First-principles data

## NiAl2 in Fm-3m
EAM (force field) results
remark: without LO-TO splitting
highest zone-center phonon frequency: 240 cm⁻¹

## tetragonal potassium niobate
PBEsol results
remark: without LO-TO splitting
highest zone-center phonon frequency: 587 cm⁻¹
observed: KNbO3 (orthorhombic perovskite, Amm2): highest zone-centre phonon = 602 cm⁻¹ (ceramic, 300 K, Raman scattering)

## Ag2ZnGeTe4 in I-42m
MACE-MPA-0 (machine-learned potential) results
remark: without LO-TO splitting
highest zone-center phonon frequency: 188 cm⁻¹

## nickel monosilicide in P6_3/mmc
PET-OMat-S (machine-learned potential) results
remark: without LO-TO splitting
highest zone-center phonon frequency: 345 cm⁻¹
observed: NiSi (Pnma): highest zone-centre phonon = 398 cm⁻¹ (film, Raman scattering at room temperature)

## SrMg2O3 in Immm
r²SCAN+D4 results
remark: without LO-TO splitting
highest zone-center phonon frequency: 570 cm⁻¹

## SnB2TiS6 in R-3, -0.5% biaxial strain in the (0001) plane
LDA results
remark: without LO-TO splitting
highest zone-center phonon frequency: 838 cm⁻¹

## ordered Mg0.25Hg0.75Se0.25Te0.75 in R3m, -0.8% biaxial strain in the (0001) plane
SOGGA results
remark: without LO-TO splitting
highest zone-center phonon frequency: 261 cm⁻¹

## orthorhombic palladium monosilicide
PBEsol results
remark: without LO-TO splitting
highest zone-center phonon frequency: 383 cm⁻¹

## HfSn3S3Se5 in P3m1
r²SCAN+D3(BJ) results
remark: without LO-TO splitting
highest zone-center phonon frequency: 329 cm⁻¹

## As4SiS8 in F-43m, at 0.5 GPa
PBEsol results
remark: without LO-TO splitting
highest zone-center phonon frequency: 469 cm⁻¹

## ordered Zr0.75Hf0.25O2 in I-42m
r²SCAN results
remark: without LO-TO splitting
highest zone-center phonon frequency: 709 cm⁻¹

## InGeTe2 in R-3m, +0.5% uniaxial strain along [1-100]
r²SCAN results
remark: without LO-TO splitting
highest zone-center phonon frequency: 145 cm⁻¹